Simulation summary

We ran SevenNet-0 (machine-learned potential) on HfAgGa2 [P4/mmm] and found that its average volume per atom is 17.8 Å^3/atom.

We ran Stillinger-Weber (force field) on ordered HgTe0.75Se0.25 [P-43m] and found that its average volume per atom is 32.2 Å^3/atom.

When ordered Zn0.5Cd0.5PbO2 [P4mm] is calculated with r2SCAN+rVV10, the average volume per atom is 15.9 Å^3/atom.

We ran PBE+D3(BJ) on SiTiN2F2 [Cmmm] and found that its average volume per atom is 11.0 Å^3/atom.

When CaF2-type Ga2Pt is calculated with PET-OMat-S (machine-learned potential), the average volume per atom is 18.2 Å^3/atom. In experiments on it, the volume is 17.21 Å³/atom (diffraction).

We ran GGA-PBEsol on intermetallic FePt2Ni [Cmmm] (-1% biaxial strain in the (001) plane) and found that its average volume per atom is 12.9 Å^3/atom.

When Ga2SeS [P-6m2] is calculated with PBE+D3, the average volume per atom is 23.9 Å^3/atom.

We ran GFN1-xTB (tight binding) on Si3GeSn2 [Imm2] and found that its average volume per atom is 25.5 Å^3/atom.

When Mg2Sn2STe3 [Pmmm] (+4.5% biaxial strain in the (001) plane) is calculated with GGA-PBEsol, the average volume per atom is 28.4 Å^3/atom.

When Pb2CGe [Cm] is calculated with GGA-PBEsol, the average volume per atom is 25.1 Å^3/atom.

When the hafnium palladium silicide HfPdSi4 [F222] (at 20 GPa) is calculated with CHGNet 0.3.0 (machine-learned potential), the average volume per atom is 13.7 Å^3/atom.

When 4H-SiC (+1.6% uniaxial strain along [1-100]) is calculated with GFN1-xTB (tight binding), the average volume per atom is 11.4 Å^3/atom. In experiments on unstrained SiC (R3m), the volume is 10.33 Å³/atom (diffraction).

We ran GFN1-xTB (tight binding) on ordered In0.5Al0.5P0.5As0.5 [R3m] (-1.5% biaxial strain in the (0001) plane) and found that its average volume per atom is 23.2 Å^3/atom.

When the zinc aluminum sulfide ZnAl2S4 [I-4] is calculated with r²SCAN, the average volume per atom is 20.8 Å^3/atom. In the lab, ZnAl2S4 (Fd-3m) shows a volume of 17.88 Å³/atom (diffraction).

When ordered NiGe0.5Si0.5 [Pmc21] (-1.5% biaxial strain in the (001) plane) is calculated with LDA, the average volume per atom is 12.0 Å^3/atom.

When intermetallic IrSn2 [Fm-3m] (at 2 GPa) is calculated with SCAN, the average volume per atom is 20.5 Å^3/atom. Experimentally, IrSn2 (Fm-3m) at ambient pressure has a volume of 21.22 Å³/atom (diffraction).

When the sodium iron vanadium fluoride NaFeVF6 [P321] is calculated with PBE+U, the average volume per atom is 12.8 Å^3/atom.

When ordered Sn0.5Ge0.5Se2 [P-3m1] is calculated with rev-vdW-DF2, the average volume per atom is 24.4 Å^3/atom.

We ran MACE-MPA-0+D3(BJ) (machine-learned potential) on GaAlN2 [Pmn21] and found that its average volume per atom is 10.9 Å^3/atom.

We ran SevenNet-l3i5 (machine-learned potential) on Hf3SnO8 [P-43m] (at 5 GPa) and found that its average volume per atom is 11.0 Å^3/atom.

We ran vdW-DF on the tin platinum sulfide Sn3PtS8 [R-3m] (+1.6% biaxial strain in the (0001) plane) and found that its average volume per atom is 25.8 Å^3/atom.

We ran revPBE on the aluminum antimonide AlSb [Cmcm] (-3% uniaxial strain along [010]) and found that its average volume per atom is 24.2 Å^3/atom. In experiments on unstrained AlSb (F-43m), the volume is 28.86 Å³/atom (diffraction).

When the platinum palladium germanide PtPdGe2 [Pmn21] is calculated with SevenNet-0 (machine-learned potential), the average volume per atom is 16.7 Å^3/atom.

When Lu [P63/mmc] is calculated with PBEsol+U, the average volume per atom is 27.6 Å^3/atom. Measurements on it find a volume of 29.69 Å³/atom (diffraction).

We ran r²SCAN on GeSb2SeTe3 [Imm2] and found that its average volume per atom is 31.6 Å^3/atom.

We ran LDA on Ce2ZrO6 [P-3m1] and found that its average volume per atom is 12.1 Å^3/atom.

When intermetallic TaMoCo3Ni3 [Pm] (-0.75% biaxial strain in the (001) plane) is calculated with PET-OMat-S (machine-learned potential), the average volume per atom is 11.8 Å^3/atom.

When TiSiO4 [P-3m1] is calculated with RPBE, the average volume per atom is 20.9 Å^3/atom.

When ZrSi3O8 [Fmm2] (+3% biaxial strain in the (100) plane) is calculated with AM05, the average volume per atom is 21.4 Å^3/atom.

When 4H-SrMnO3 [P63/mmc] (+1.6% uniaxial strain along [1-100]) is calculated with CHGNet 0.3.0 (machine-learned potential) (remark: not the ground state), the average volume per atom is 12.4 Å^3/atom. As measured, unstrained SrMnO3 (P63/mmc) has a volume of 11.64 Å³/atom (diffraction).

We ran PET-OMAD-S (machine-learned potential) on the zinc chloride ZnCl2 [Pnnm] and found that its average volume per atom is 20.3 Å^3/atom. Experiment gives ZnCl2 (P21/c) a volume of 25.33 Å³/atom (diffraction).

We ran r²SCAN on HgS [P63mc] and found that its average volume per atom is 26.2 Å^3/atom. Measurements on HgS (F-43m) find a volume of 25.05 Å³/atom (diffraction).